First-principles data

Mg4GaSn5 (P4/mmm), +1% uniaxial strain along [110]; PBEsol; volume: 23.1 Å³ per atom
PbS (Pm$\bar{3}$m), under 6 GPa pressure; LDA; volume: 20.7 Å³ per atom [experiment: PbS (Fm-3m) at ambient pressure: volume = 25.98 Å³/atom (200 K, diffraction)]
ordered Al$_{2.5}$In$_{0.5}$NAs$_{2}$ (P3m1); r2SCAN; volume: 19.2 Å³ per atom
Ca$_{3}$Cu$_{3}$Ga$_{6}$Sn$_{2}$Si (C2), under 9 GPa pressure; PBEsol; volume: 17.3 Å³ per atom
TlPtPO6 (P312, #149); r2SCAN; volume: 11.0 Å³ per atom
K$_{3}$GaH$_{2}$F$_{4}$ (C2/m); PBEsol; volume: 15.8 Å³ per atom
CdCrF$_{6}$ (R$\bar{3}$); PBEsol; volume: 13.4 Å³ per atom [experiment: volume = 13.42 Å³/atom (diffraction)]
ordered Sn$_{0.125}$Ge$_{0.5625}$Si$_{0.3125}$ (R3m); PET-OMat-S (machine-learned potential); volume: 24.1 Å³ per atom